Calculations on BaSrTi2O6 (BST50) (P4/mmm) (at a pressure of 6 GPa) with GW (G0W0@PBE) yield a theoretical lowest direct bandgap of 3.265 eV. Measurements on BaSrTi2O6 (alloy, Pm-3m) find a smallest direct gap of 3.96 eV (film, optical transmittance).

Calculations on LaY3O6 (R3) (+2.4% (0001) biaxial strain) with HSE06@PBE yield a theoretical lowest direct bandgap of 5.772 eV.

Calculations on MgSnN2 (magnesium tin nitride) (P3m1) with SevenNet-l3i5 (machine-learned potential) yield a cell volume per atom of 14.5 Å3/atom.

With r²SCAN+D3(BJ), we obtain for rhombohedral antimony (R-3m starting geometry) (remark: doubtful: it includes the strain energy of another functional's geometry) an energy difference ΔE with respect to the Pm-3m phase of -28.14 meV per atom.

Calculations on K2PbClF6 (Fm-3m) with r²SCAN yield a near-Fermi-level density of states (DOS, window half-width ≈ 0.2 eV) of 0.863 states/eV per atom.

Calculations on LaTaO4 (lanthanum tantalate) (I-4m2) (+1% [110] uniaxial strain) with optB88-vdW yield a cell volume per atom of 16.5 Å3/atom. In the lab, unstrained LaTaO4 (Cmc21) shows a volume of 13.61 Å³/atom (diffraction).

Calculations on InBNSb (Cm) (at a pressure of 1.5 GPa) with r²SCAN+rVV10 yield a theoretical band gap of 0.00 eV.

With GGA-PBE, we obtain for W4MoN5 (P-6m2) a cell volume per atom of 10.3 Å3/atom.

With WC, we obtain for a sheet of Hf2ZrTaSe8 a workfunction of 5.14 eV.

Calculations on Pt3S4Se2 (P-3m1) with PBE+D3(BJ) yield a ρ of 8.915 g cm⁻³, an average distance from each atom to its closest neighbor of 2.431 Å, a lattice parameter a of 3.642 Å, a c-axis lattice parameter of 14.13 Å and an average of the 6 shortest interatomic distances from the Pt site of 2.438 Å.

Calculations on InGa2AlAs4 (Pm) with LDA yield a harmonic average of the effective mass of holes over crystal directions of 0.059 m_0.

With GGA-PBEsol, we obtain for MgHg3SeTe3 (P4/mmm) a cell volume per atom of 25.9 Å3/atom.

Calculations on TaReS2Se2 (P3m1) with PBE+D3(BJ) yield a cell volume per atom of 19.1 Å3/atom.

Calculations on Ge2Bi2Te5 (Cm) (+2% (010) biaxial strain) with GGA-PBEsol yield a maximum distance from Te to its first-shell neighbors of 3.373 Å and a strain perpendicular to the (010) plane of -0.202 %.

With MACE-MPA-0 (machine-learned potential), we obtain for Eu3Pd4In4 (I-43m) a cell volume per atom of 25.5 Å3/atom.

Calculations on Ca3GeSe4 (Pm-3m) with GGA-PBEsol yield a formation energy per atom of -1.56 eV/atom.